Calculated properties

Compound; Space group; System; Method; Remark; Result; measured
Sc2Zr2Co2In5; No. 10; -; r2SCAN; -; net moment 0.00 μB per atom; -
PbAl2Ge2O8; No. 147; -; HSE06; -; theoretical least direct gap 5.26 eV; -
Hf2N; No. 136; -; PBEsol; -; energy of formation -1.34 eV per atom; -
Ca4RhZr3V8O32; No. 121; -; r2SCAN; -; "shear modulus 53 GPa; Young's modulus 141 GPa"; -
Na3Co(CO3)(PO4); No. 11; -; r2SCAN+U; -; volume 11.5 Å³ per atom; volume = 11.65 Å³/atom (300 K, diffraction)
CdZn4Te5; P3m1; P on Te's site; the study of a defect (r2SCAN+rVV10, against HSE06's band edges); -; defect's formation energy in mid-gap, under the growth that favours it 0.12 eV; -
Li6V2O7; C2/c; -; r2SCAN+rVV10; -; net moment 0.13 μB per atom; -
A15 Nb3Te; -; -; r2SCAN+rVV10; -; "density 9.30 g/cm³; energy above competing phases 0 meV/atom; cohesive energy 5.97 eV/atom; states at Fermi level 0.50 per eV per atom"; -
Cd3Pt(H2PO3)8·4H2O; No. 1; -; r2SCAN+rVV10; the magnetic order is undecided; net moment 0.03 μB per atom; -
Rb4TlSbCl12; No. 123; -; HSE06; -; theoretical band gap 1.81 eV; -
Nb6Cu7; R-3m; (20-25) surface; r2SCAN; -; surface energy 2.24 J/m²; -
LaRu3B2(10-11); No. 191; -; r2SCAN; -; work function 3.48 eV; -
Hf7Sn8RuF48; No. 139; -; r2SCAN0; the magnetic order is undecided; "largest atomic moment 1.19 μB; magnetisation 0.02 T"; -
Sr2ZnUO6(10-2); No. 14; -; r2SCAN; -; surface energy 0.90 J/m²; -
YSc2N3; No. 164; -; r2SCAN; -; "elongation of the equilibrium shape 1; flatness of the equilibrium shape 1; share of the equilibrium shape on its main form of face 100 %; mean surface energy of the equilibrium shape 1.187 J/m²; formation energy of a 5 nm particle -1.915 eV per atom; sphericity of the equilibrium shape 0.81"; -
Bi3AlO6; No. 36; -; G₀W₀@r2SCAN; -; theoretical band gap by G0W0 3.79 eV; -
Y5AgTe4; No. 87; -; r2SCAN+rVV10; -; "shear modulus 34 GPa; Young's modulus 86 GPa"; -
Mn3Co20B6; No. 225; -; r2SCAN; -; "shear modulus 109 GPa; Young's modulus 277 GPa"; -
FeCo5Ga2; I4/mmm; (101) surface; r2SCAN; -; surface energy 2.14 J/m²; -
Ba4CaCuSi8B4O28; No. 42; -; PBE0; -; energy of formation -2.89 eV per atom; -
BaPd2Ge; No. 62; -; r2SCAN; -; energy of formation -0.66 eV per atom; -
Ag3Ge5P6; No. 217; substitutional Pd impurity at the Ag site; the study of a defect (r2SCAN+rVV10, against HSE06's band edges); -; defect's formation energy in mid-gap, under the growth that favours it 0.81 eV; -
PrFeGe2O7; No. 14; -; r2SCAN+U; -; volume 12.8 Å³ per atom; -
BaPd4B; No. 62; -; MS2; -; energy of formation -0.43 eV per atom; -
Nb5B6; No. 65; Sn in dilute solid solution; r2SCAN; -; "heat of solution of Sn 3.65 eV; heat of solution of Sn at saturation 3.65 eV; change of volume by one atom of Sn 2.4 Å³"; -
Zr2C; No. 164; -; PBEsol; -; "density 6.37 g/cm³; energy above competing phases 61 meV/atom; states at Fermi level 0.55 per eV per atom"; -
MgNi4O8; No. 166; -; r2SCAN+U; -; net moment 0.00 μB per atom; -
AsTeS2; No. 1; -; HSE06; -; theoretical band gap 0.57 eV; -
Fe5Co4; No. 139; -; r2SCAN; -; bulk modulus 199 GPa; -
ZrTaC2(10-14); No. 166; slab: large; r2SCAN; -; adsorption energy of O by r2SCAN -0.045 eV; -
Sr2Ga; C2/m; (100) surface; r2SCAN+rVV10; -; work function 2.84 eV; -
Tm3N2(10-12); No. 164; -; r2SCAN+D4; -; surface energy 1.33 J/m²; -